DFT results

formula; symmetry; system; theory; remark; result; experimental value
rhombohedral BaPb₃; R3̄m; +0.75% [0001] uniaxial strain; PET-MAD-S 1.6 (machine-learned potential); -; "energy relative to the unstrained structure 0.263 meV/atom; uniaxial normal stress (compression negative) 0.335 GPa"; -
tetragonal Y₂RuZnC; P4/mmm; -; DFT (PBEsol); -; heat of formation -0.41 eV atom⁻¹; -
orthorhombic barium dititanate; Pnma; -0.75% biaxial strain parallel to (100); DFT (r2SCAN); -; "longest O–neighbour distance in the first coordination sphere 1.993 angstrom; lattice strain Δd/d0 of the (100) planes 1.038 %"; -
tetragonal TiMo₂SiN₂; P4mm; cell parameters taken from CrMo₂SiN₂; LAK; -; DOS near EF (about ±0.2 eV) 0.827 states/eV per atom; -
WPtS3Se; Pm; -; DFT (r2SCAN); -; "R at 589 nm 37.70 %; n(589 nm) 2.741; extinction coefficient at 589 nm 1.898; n(193 nm) 1.904; extinction coefficient at 193 nm 1.762"; -
Rb2SiAsP; Ima2; on the lattice of K2SiAsP; mTASK; -; effective mass of electrons 0.92 m₀; -
monoclinic C₁₀H₁₈; P2₁/c; under 1 GPa pressure; rVV10; -; volume per atom 6.8 Å³/atom; C10H18 (P21/c) at ambient pressure: volume = 7.68 Å³/atom (100 K, diffraction)
triclinic C₈H₅ClN₄; P1̄; +1% biaxial strain parallel to (001); rVV10; -; volume per atom 11.1 Å³/atom; unstrained C8H5ClN4 (P-1): volume = 11.48 Å³/atom (187 K, diffraction)
monoclinic Na₂AgTl₃S₆; C2/m; +1.5% biaxial strain parallel to (001); PET-MAD-S 1.6 (machine-learned potential); -; "energy relative to the unstrained structure 3.167 meV/atom; average in-plane stress (tensile positive) 1.510 GPa"; -
tetragonal Ti₂VAu; P4/mmm; -; PBEsol+SOC; -; "DOS near EF (about ±0.2 eV) 1.116 states/eV per atom; average Fermi velocity 2.857 10⁵ m/s"; -
IrTaO4; P2/c; -; HISS; -; calculated minimum direct band gap 3.087 eV; -
monoclinic NiIr₂Se₄; C2/m; -1.6% [001] uniaxial strain; hybrid DFT (HSE06); -; DOS near EF (about ±0.2 eV) 0.464 states/eV per atom; -
rhombohedral IrRu₆; R3̄m; -; DFT (PBEsol); -; heat of formation 0.08 eV atom⁻¹; -
trigonal PdCo₂PtSn₂; P3m1; -; DFT (PBEsol); -; "C13 105.2 GPa; C33 251.1 GPa; C44 30.44 GPa; highest spin moment of any atom 1.109 Bohr magnetons; Hill-averaged Poisson ratio 0.408; isotropic aggregate VP 4.170 km s⁻¹"; -
rhombohedral Mg₄Pb₃S₆Se; R3m; -; DFT (PBEsol); -; heat of formation -0.89 eV atom⁻¹; -
TaPtS2Te2; P2/m; -; rev-vdW-DF2; -; DOS near EF (about ±0.2 eV) 0.546 states/eV per atom; -
cubic TiRhCoTl; F4̄3m; -; r²SCAN+SOC; -; "DOS near EF (about ±0.2 eV) 0.405 states/eV per atom; highest spin moment of any atom 1.487 Bohr magnetons; maximum absolute local orbital moment 0.051 Bohr magnetons"; -
Cu2ZnTiS2Se2; Fmm2; -; PET-MAD-S 1.6 (machine-learned potential); -; volume per atom 20.3 Å³/atom; -
B2 TiCo; Pm3̄m; -; DFT (r2SCAN); -; magnetization M 0.45 μB/atom; -
epsilon1-copper germanide; -; -; PET-MAD-S 1.6 (machine-learned potential); -; volume per atom 12.3 Å³/atom; -
Yb3Ag2HgGe3; Cm; -; SevenNet-l3i5 (machine-learned potential); -; heat of formation -0.51 eV atom⁻¹; -
hexagonal Hf₅Ga₄; P6₃/mcm; -; MACE-MPA-0 (machine-learned potential); -; bulk modulus K 111 GPa; -
Hf5AlRh4; P4/mmm; -; DFT (r2SCAN); -; "theoretical density 12.72 g/cm³; avg. NN distance rNN 2.814 angstrom; unit cell dimension a 3.349 angstrom; lattice constant c 15.48 angstrom; avg. NN distance at the Al site (14 neighbors) 3.045 angstrom"; -
orthorhombic Ca₄TeSF₄; Cmmm; -; hybrid DFT (HSE06); -; "calculated minimum direct band gap 3.618 eV; optical transition energy (median) 6.816 eV"; -
orthorhombic CsRbMgPb; Ama2; -; hybrid DFT (HSE06); -; calculated bandgap energy 0.23 eV; -
rhombohedral Fe₄NiGa₂; R3̄m; -; MS-B86bl; -; magnetization M 1.29 μB/atom; -
PdGeS2Te; C2/m; -; DFT (r2SCAN); doubtful: it includes the strain energy of another functional's geometry; heat of formation -0.35 eV atom⁻¹; -
Ca4Rh2Au2CN; I4/mmm; -; DFT (PBEsol); -; volume per atom 18.8 Å³/atom; -
monoclinic Mo₃S₄Se₂; Cm; +1.5% biaxial strain parallel to (001); OFR2; -; directional harmonic mean hole mass ⟨1/mh*⟩⁻¹ 0.875 m₀; -
AgNbS3; P21/m; -; r²SCAN+D3(BJ); -; "absorption edge at α = 10 μm⁻¹ 1.092 eV; R at 589 nm 35.58 %; n(589 nm) 3.192; extinction coefficient at 589 nm 1.499; n(193 nm) 1.583; extinction coefficient at 193 nm 1.749"; -
tetragonal TeOBr₄; I4/m; cell parameters taken from WOBr₄; B3PW91; -; calculated minimum direct band gap 1.352 eV; -
trigonal ordered Cd₀.₆₂₅Hg₀.₃₇₅S; P3m1; -1.6% biaxial strain parallel to (112̄0); DFT (r2SCAN); -; effective mass of electrons 0.09 m₀; -